| compound | space group | method | ΔEf [eV/atom] | lab value |
|---|---|---|---|---|
| Ag8Cd4MnSn3Se12S4 | Cm, no. 8 | r²SCAN+rVV10 | -0.4 | - |
| lithium orthoantimonate | P2/c, no. 13 | DFT (r2SCAN) | -2.0 | - |
| ilmenite-type ZnGeO3 | R-3 | DFT (r2SCAN) | -1.7 | - |
| hafnium titanium oxide (Hf3TiO8) | I-42m, no. 121 | hybrid DFT (HSE06) | -3.5 | - |
| plutonium aluminum germanide (Pu2Al3Ge3) | Pmmm, no. 47 | r²SCAN+rVV10 | -0.4 | - |
| titanium boride (Ti2B3) | Cmcm, no. 63 | DFT (r2SCAN) | -1.0 | - |
| scandium osmium boride (ScOsB2) | Pnma, no. 62 | DFT (r2SCAN) | -0.7 | - |
| Y-Co-Ga compound Y2Co3Ga9 | Cmcm, no. 63 | DFT (r2SCAN) | -0.5 | - |
| LaNi5Ge3 | Cmcm | DFT (PBEsol) | -0.6 | - |
| indium telluride (In5Te3) | Cmcm, no. 63 | r²SCAN+rVV10 | -0.2 | - |
| Ca2PCl | R-3m, no. 166 | DFT (r2SCAN) | -1.9 | - |
| Y4C2Cl5 | C2/m, no. 12 | r²SCAN+rVV10 | -1.9 | - |
| CuBe31O32 | Fmm2 | DFT (r2SCAN) | -2.9 | - |
| TiSi2O6 | C2, no. 5 | DFT (r2SCAN) | -3.1 | - |
| Mg-Ga-Al compound Mg16GaAl12 | I-43m, no. 217 | DFT (r2SCAN) | 0.0 | - |
| niobium vanadium phosphide (NbVP) | Pnma, no. 62 | DFT (r2SCAN) | -1.0 | - |
| Mg-In-Sn compound Mg2In6Sn | C2/m, no. 12 | r²SCAN+rVV10 | 0.0 | - |
| Te3SeO8 | P-1, no. 2 | r²SCAN+rVV10 | -1.1 | - |
| gold aluminum oxide (AuAl31O48) | R3, no. 146 | DFT (r2SCAN) | -3.2 | - |
| GdPt | Pnma | BEEF-vdW | -1.2 | formation enthalpy = -218.6 kJ/mol, or -1.133 eV/atom (powder, direct synthesis calorimetry) |
| tetragonal Mo2B | I4/mcm | DFT (r2SCAN) | -0.3 | formation enthalpy = -25.5 kcal/mol, or -0.369 eV/atom (298 K) |
| Mn-Ga compound Mn2Ga3 | P4/mmm, no. 123 | DFT (r2SCAN) | -0.2 | - |
| Ca-Al compound CaAl4 | I4/mmm, no. 139 | DFT (r2SCAN) | -0.2 | - |
| Li24Nb7PO32 | R3m, no. 160 | hybrid DFT (HSE06) | -2.5 | - |